Q: What does rev-vdW-DF2 give for MoReS4 (molybdenum rhenium sulfide) (P-6m2) (under 0.5 GPa pressure)?
A: The mean atomic volume is 17.4 Å³/atom.

Task: estimate the GGA-PBE result for In3Al5N8 (indium aluminum nitride) (Cm) (remark: doubtful: it includes the strain energy of another functional's geometry).
Answer: formation energy per atom -0.88 eV atom⁻¹

Q: What does PW91 give for Ba2SrSn3O9 (barium strontium tin oxide) (Cmmm) (remark: doubtful: it includes the strain energy of another functional's geometry)?
A: The formation energy per atom is -2.21 eV atom⁻¹.

Q: What does GGA-PBEsol give for TaNb3N4 (Pmm2) (+1.5% biaxial strain in the (001) plane)?
A: The E_strained − E_unstrained is 10.90 meV per atom and the half-trace of the in-plane stress tensor (compression negative) is 10.75 GPa.

Q: What does vdW-DF-cx give for Cd2BeS3 (cadmium beryllium sulfide) (P3m1)?
A: The hole effective mass (harmonic mean over directions) is 0.403 m0.

Q: What does GGA-PBEsol give for Y2CdSe4 (yttrium cadmium selenide) (P-6m2)?
A: The a is 4.814 Å, the unit cell dimension c is 11.17 Å, the ρ is 4.490 g/cm^3 and the mean nearest-neighbour (NN) spacing is 2.683 Å.

Task: estimate the PW91 result for PtCoNi2Si8 (platinum cobalt nickel silicide) (R3m) (under 6 GPa pressure).
Answer: average DOS within approximately ±0.4 eV of the Fermi level 0.227 states/eV per atom

Q: What does GGA-PBE give for the Nb-Ta compound NbTa (P4/mmm)?
A: The average DOS within approximately ±0.2 eV of the Fermi level is 1.202 states/eV per atom and the Fermi velocity averaged over the Fermi surface is 5.407 10⁵ m/s.

Q: What does r2SCAN meta-GGA give for Cu5CrF8 (copper chromium fluoride) (R-3m)?
A: The net magnetic moment μ is 0.21 μ_B/atom.

Task: estimate the GGA-PBEsol result for Na2SnWO6 (sodium tin tungsten oxide) (R-3) (-0.75% (0001) biaxial strain).
Answer: mean atomic volume 11.7 Å³/atom

Q: What does SevenNet-0 (machine-learned potential) give for Ir2NiCoAl4 (Cmmm)?
A: The K_0 is 211 GPa.

Q: What does GGA-PBEsol give for WMo2 (P-3m1) (remark: without LO-TO splitting)?
A: The highest-frequency Γ mode without LO–TO splitting is 241 cm⁻¹.

Task: estimate the GGA-PBEsol result for BaSrMnWO6 (F-43m) (under 16 GPa pressure).
Answer: a 7.641 Å, ρ 8.335 g/cm^3, mean nearest-neighbour (NN) spacing 2.061 Å, longest O bond length in the first coordination shell 1.923 Å and dilatation ΔV/V -15.21 %

Q: What does GGA-PBEsol give for Mo2IrCu (Pmm2) (at 6 GPa)?
A: The total density of states (TDOS) at E_F is 0.677 states/eV per atom and the Fermi velocity averaged over the Fermi surface is 4.051 10⁵ m/s.

Task: estimate the GGA-PBE result for TlAlH4 (thallium aluminum hydride) (C2/c).
Answer: shortest Tl nearest-neighbor distance 2.377 Å

Task: estimate the GW (G0W0 from PBE) result for LaScO3 (lanthanum scandium oxide) (P3m1) (same cell size and shape as LaLuO3).
Answer: calculated E_g^dir 5.465 eV
When unstrained LaScO3 (Pnma) is measured, the band gap is 6.0 eV (onset of optical conductivity).

Task: estimate the GGA-PBEsol result for the Ru-Ni-Ag compound RuNiAg2 (P4/mmm).
Answer: average DOS within approximately ±0.2 eV of the Fermi level 1.503 states/eV per atom, Fermi velocity averaged over the Fermi surface 2.517 10⁵ m/s and largest local spin magnetic moment μ_spin 0.000 μ_B

Q: What does GGA-PBE give for Na4TeO5 (P-1) (at 16 GPa)?
A: The a is 5.468 Å, the cell length b is 5.404 Å, the unit cell dimension c is 8.200 Å, the ρ is 4.648 g/cm^3, the mean nearest-neighbour (NN) spacing is 2.044 Å and the minimum distance from O to its nearest neighbors is 1.898 Å.
Experiment gives Na4TeO5 (P-1) a = 5.563, b = 5.714, c = 8.462 Å (on the paper's own axes).

Task: estimate the DFT-LDA result for orthorhombic NiGe (Pnma) (-1% uniaxial strain along [001]).
Answer: mean atomic volume 12.7 Å³/atom
When unstrained NiGe (Pnma) is measured, the volume is 13.40 Å³/atom (diffraction).

Q: What does SevenNet-l3i5 (machine-learned potential) give for MgZnGe2O6 (R3)?
A: The formation energy per atom is -1.84 eV atom⁻¹.

Q: What does GGA-PBE give for the Sc-Cd-Ag compound ScCd3Ag4 (Im-3m) (same cell size and shape as Mg3ScAg4)?
A: The mean nearest-neighbour (NN) spacing is 2.920 Å and the average Cd-site bond length (8 nearest neighbors) is 2.920 Å.

Q: What does HSE06@PBE give for W4Se3Te5 (P3m1) (+0.8% (0001) biaxial strain)?
A: The calculated E_g^dir is 1.340 eV.

Task: estimate the GGA-PBE result for InY2AlN4 (P-4m2) (-1% uniaxial strain along [100]).
Answer: calculated band-gap energy 0.17 eV

Q: What does GGA-PBE give for C15 HfNi2 (remark: without LO-TO splitting)?
A: The highest-frequency Γ mode without LO–TO splitting is 342 cm⁻¹.

Task: estimate the LDA (VWN) result for MnFe2Ni9 (P4/mmm).
Answer: average DOS within approximately ±0.4 eV of the Fermi level 0.935 states/eV per atom, spin polarisation in the vicinity of the Fermi level -33.72 % and largest local spin magnetic moment μ_spin 3.162 μ_B

Task: estimate the PBE+D3 result for a 2D form of TeI (isotropic in-plane strain of -1.5%).
Answer: calculated E_g^dir 0.722 eV

Q: What does rSCAN give for HfSn2SiO8 (Pmmm) (-2% biaxial strain in the (001) plane)?
A: The calculated band-gap energy is 2.58 eV.

Q: What does r2SCAN meta-GGA give for GaAl2Sb2As (Imm2)?
A: The mean atomic volume is 27.0 Å³/atom.

Task: estimate the PBEsol0 result for AlGaP2S8 (C2).
Answer: calculated E_g^dir 4.075 eV

Q: What does CHGNet 0.3.0 (machine-learned potential) give for orthorhombic TiNiSi (+3% equibiaxial strain in (001), other strain components zero)?
A: The E_strained − E_unstrained is 20.70 meV per atom and the half-trace of the in-plane stress tensor (compression negative) is 8.293 GPa.

Q: What does rSCAN give for ZrTiO4 (zirconium titanium oxide) (P-4m2) (remark: doubtful)?
A: The hole effective mass (harmonic mean over directions) is 1.236 m0.

Q: What does PBE+D3(BJ) give for Al4TeSe2S (P3m1) (same cell size and shape as Ga4TeSe2S)?
A: The lowest zone-centre optic mode frequency (negative when imaginary) is 25.97 cm⁻¹.